DFT results

According to GFN1-xTB (tight binding), AlGaIn2P4 (P3m1) (at 6 GPa) (remark: without LO-TO splitting) has an ω_max(Γ) of 428 cm-1.

According to rVV10, SnCo (P6_3/mmc) (remark: without LO-TO splitting) has an ω_max(Γ) of 203 cm-1.

At the r2SCAN level, PtIr4Ti (F-43m) (remark: without LO-TO splitting) shows an ω_max(Γ) of 301 cm-1.

According to PBEsol, CoTa4Si (I422) (+0.8% uniaxial strain along [110]) (remark: without LO-TO splitting) has an ω_max(Γ) of 429 cm-1.

At the B3LYP+SOC level, stannite-type CdCu2SiTe4 (+1.5% biaxial strain in the (001) plane, other dimensions held) (remark: without LO-TO splitting) shows an ω_max(Γ) of 329 cm-1.

At the r2SCAN+D3(BJ) level, scheelite-type VYO4 (-3% biaxial strain in the (100) plane) (remark: without LO-TO splitting) shows an ω_max(Γ) of 879 cm-1. Experiment gives unstrained VYO4 (I41/a) a highest zone-centre phonon of 829 cm⁻¹ (Raman).

At the PET-OMAD-S+D3(BJ) (machine-learned potential) level, reidite (ZrSiO4) (+1.6% biaxial strain in the (001) plane) (remark: without LO-TO splitting) shows an ω_max(Γ) of 852 cm-1. Measurements on unstrained ZrSiO4 (I41/a) find a highest zone-centre phonon of 887 cm⁻¹ (298 K, Raman).

At the PBEsol level, Cu4Al3GaGe4 (I4mm) (remark: without LO-TO splitting) shows an ω_max(Γ) of 317 cm-1.

At the PBEsol level, Pd2Pt (P-3m1) (+1% biaxial strain in the (0001) plane) (remark: without LO-TO splitting) shows an ω_max(Γ) of 209 cm-1.

At the PET-MAD-S 1.6 (machine-learned potential) level, Cd3BeS2Se2 (R3m) (remark: without LO-TO splitting) shows an ω_max(Γ) of 376 cm-1.

According to r2SCAN, Ag4SrSb2 (R-3m) (+3% uniaxial strain along [11-20], other dimensions held) (remark: without LO-TO splitting) has an ω_max(Γ) of 131 cm-1.

According to PBEsol, Mg3Hg5S6Se2 (P3m1) (remark: without LO-TO splitting) has an ω_max(Γ) of 372 cm-1.

According to HISS, ordered Ta1.5Nb0.5Re (P4/mmm) (remark: without LO-TO splitting) has an ω_max(Γ) of 253 cm-1.

According to PET-OMat-S (machine-learned potential), Ge5SSe2Te2 (R3m) (+1% biaxial strain in the (0001) plane) (remark: without LO-TO splitting) has an ω_max(Γ) of 230 cm-1.

According to PBEsol, corundum-type In2O3 (+1.5% biaxial strain in the (11-20) plane) (remark: without LO-TO splitting) has an ω_max(Γ) of 576 cm-1. In experiments on In2O3 (R-3c), the highest zone-centre phonon is 590 cm⁻¹ (the highest Raman-active mode, of Eg symmetry, at room temperature, by Raman scattering, on a powder).

According to HSE06, NbTaZr (I4mm) (remark: without LO-TO splitting) has an ω_max(Γ) of 197 cm-1.